First-principles data

| formula | symmetry | case | measured | theory | cell volume per atom [A^3/atom] |
|---|---|---|---|---|---|
| Ta₂Nb₂V₂AsP₅ | Cm, no. 8 | - | - | SevenNet-0 (machine-learned potential) | 15.5 |
| SrLaAg₂Ga₂ | P3̄m1, no. 164 | +2.4% uniaxial strain along [11-20] | - | PET-OMAD-S (machine-learned potential) | 24.3 |
| AgCNS | R3m, no. 160 | +1% uniaxial strain along [1-100] | unstrained AgCNS (C2/c): volume = 18.00 Å³/atom (293 K, diffraction) | DFT-PBEsol | 21.7 |
| Sn₄S₂SeTe | C2/m, no. 12 | - | - | LC-ωPBE | 27.8 |